{"formula": "In1 La3 Pt3 Sn2", "sg": "Amm2", "xc": "BEEF-vdW", "volume [Å³/atom]": 24.6}
{"formula": "Ba2 Cu1 Ir4 Sb3", "sg": "P-4m2", "xc": "r2SCAN", "volume [Å³/atom]": 22.0}
{"formula": "Ba1 Li1 Se3 Y1", "sg": "P21/m", "xc": "mBEEF", "volume [Å³/atom]": 28.2}
{"formula": "Ag2 Pd3 Sn1", "sg": "P2/m", "xc": "PBEsol", "volume [Å³/atom]": 16.1}
{"formula": "As2 Ge2 Mg2 P1 Sb1", "sg": "C2", "xc": "PBEsol+D3", "volume [Å³/atom]": 25.3}
{"formula": "La1 Lu2 O6 Y1", "sg": "Pmn21", "xc": "PBEsol", "volume [Å³/atom]": 13.9}
{"formula": "Au2 S4 Sn1 Sr1", "sg": "I222", "xc": "r2SCAN0", "volume [Å³/atom]": 25.8}
{"formula": "Co1 Mn2 Ni1", "sg": "C2/m", "xc": "PBEsol", "volume [Å³/atom]": 10.1}
{"formula": "La2Au3AgAl4", "sg": "P-4m2", "xc": "PBEsol", "volume [Å³/atom]": 20.4}
{"formula": "Nb2TiC3", "sg": "C2/m", "xc": "r2SCAN+D3(BJ)", "volume [Å³/atom]": 10.8}
{"formula": "Ta4VS8", "sg": "Cm", "xc": "PET-OMat-S (machine-learned potential)", "volume [Å³/atom]": 18.4}
{"formula": "HfZrGe2", "sg": "Pmc21", "xc": "PBEsol", "volume [Å³/atom]": 18.1}
{"formula": "NbMo5W", "sg": "Pm", "xc": "PBEsol", "volume [Å³/atom]": 15.7}
{"formula": "O3 Os1 Tl1", "sg": "R-3", "xc": "r2SCAN", "volume [Å³/atom]": 16.7}
{"formula": "A15 V3Pt", "sg": "Pm-3n", "xc": "rev-vdW-DF2", "volume [Å³/atom]": 13.7, "lab value": "volume = 13.89 Å³/atom (diffraction)"}
{"formula": "Al3 Ga1 In2 N7 Y1", "sg": "Cm", "xc": "HSE06", "volume [Å³/atom]": 12.8}